compound & symmetry & case & method & remark & result & lab value \\
\hline
ordered Si$_{0.5}$Ge$_{0.25}$Sn$_{0.25}$ & P3m1, trigonal & - & r2SCAN meta-GGA & without LO-TO splitting & ω$_{max}$(Γ) 454 cm-1 & - \\
ordered Cd$_{0.4}$Zn$_{0.6}$S$_{0.4}$Se$_{0.6}$ & R3m, rhombohedral & +1% biaxial strain in the (11-20) plane & DFT (PBEsol) & - & elastic strain energy 1.565 meV/atom; average in-plane stress (σ$_{xx}$ + σ$_{yy}$)/2 (tensile > 0) 1.077 GPa & - \\
WMoSn & I4/mmm, tetragonal & -1% biaxial strain in the (001) plane & CHGNet 0.3.0 (machine-learned potential) & doubtful: it relaxed to a cell whose proportions differ from the given one's by over 8%; without LO-TO splitting & ω$_{max}$(Γ) 175 cm-1 & - \\
Zr$_4$CoPd & P4/mmm, tetragonal & - & MACE-MPA-0 (machine-learned potential) & without LO-TO splitting & ω$_{max}$(Γ) 210 cm-1 & - \\
VSb$_2$ & I4/mcm, tetragonal & on the lattice of FeSb2 & HSE06 hybrid DFT & without LO-TO splitting & ω$_{max}$(Γ) 214 cm-1 & - \\
Mn$_2$B$_2$Si & Cmmm, orthorhombic & -2.4% biaxial strain in the (001) plane, other dimensions held & r2SCAN meta-GGA & - & average nearest-neighbour interatomic distance 1.942 Å; shortest bond length from Si to its first coordination sphere 2.131 Å; maximum first-shell bond length around silicon 2.131 Å & - \\
Ca$_2$AgGa & Fm$\bar{3}$m, cubic & - & DFT-LDA & - & lowest q = 0 optical phonon frequency ν$_{opt}$ (minus sign if imaginary) 77.96 cm-1 & - \\
CsKOsO$_4$ & I$\bar{4}$, tetragonal & on the lattice of CsRbOsO4 & DFT (PBEsol) & - & lowest q = 0 optical phonon frequency ν$_{opt}$ (minus sign if imaginary) 52.17 cm-1; relative permittivity ε$_r$ (electronic contribution, averaged over directions) 2.456; orientationally averaged refractive index in the long-wavelength limit 1.567 & - \\
BaPdZnAs$_2$ & I$\bar{4}$m2, tetragonal & - & SevenNet-l3i5 (machine-learned potential) & - & average volume per atom 23 Å³/atom & - \\
HfWGaC & P$\bar{3}$m1, trigonal & - & DFT (PBEsol) & - & E$_f$ -0.4 eV/atom & - \\
LaIr2 & Fd-3m & - & AM05+U & - & calculated band-gap energy 0.0 eV & band gap = 0 eV (a metal, no gap) \\
AlTe & R3m, rhombohedral & at 2 GPa & PET-MAD-S 1.6+D3(BJ) (machine-learned potential) & - & isotropic average of the lattice thermal conductivity tensor at 300 K 13.60 W/m·K; κ$_L$ (⊥ c, 300 K) 18.78 W/m·K; κ$_{ph}$ ∥ c at 300 K 3.249 W/m·K; directionally averaged lattice thermal conductivity at 300 K without isotope scattering 15.15 W/m·K & - \\
Ba4Li3AgSb4 & Imm2 & - & DFT (PBEsol) & doubtful & average electron effective mass 0.31 m_0 & - \\
CaIrO3-type MgGeO$_3$ & - & +0.75% uniaxial strain along [010] & DFT (PBEsol) & - & average volume per atom 9 Å³/atom & unstrained MgGeO3 (C2/c): volume = 10.88 Å³/atom (293 K, diffraction) \\
AgCu$_2$SbTe$_4$ & I$\bar{4}$2m, tetragonal & - & PBEsol+D3 & - & calculated band-gap energy 0.0 eV & - \\
ordered Si$_{0.5}$Sn$_{0.5}$ & P6$_3$mc, hexagonal & - & DFT (PBEsol) & - & average volume per atom 27 Å³/atom & - \\